r2SCAN+rVV10 predicts that NbSb2 (space group C2/m) has a ΔHf of -0.34 eV atom⁻¹.

r2SCAN predicts that potassium niobium oxide (KNbO₃) (space group R3m, No. 160) has a ΔHf of -1.98 eV atom⁻¹. When KNbO3 (orthorhombic perovskite, Amm2) is measured, the formation enthalpy is -2.769 eV/atom (powder, 298 K, oxide melt solution calorimetry with thermochemical cycle).

r2SCAN gives the Pd-Au compound PdAu₂ (space group Immm, No. 71) a ΔHf of -0.10 eV atom⁻¹.

r2SCAN predicts that thorium platinum silicide (ThPtSi) (space group P6₃mc, No. 186) has a ΔHf of -1.25 eV atom⁻¹.